Calculated properties

We ran r2SCAN on C15 Rh2Gd and found that its total magnetic moment per atom is 2.33 μ_B/atom. As measured, it has a saturation moment per atom of 2.343 μB (magnetisation in fields up to 50 kOe).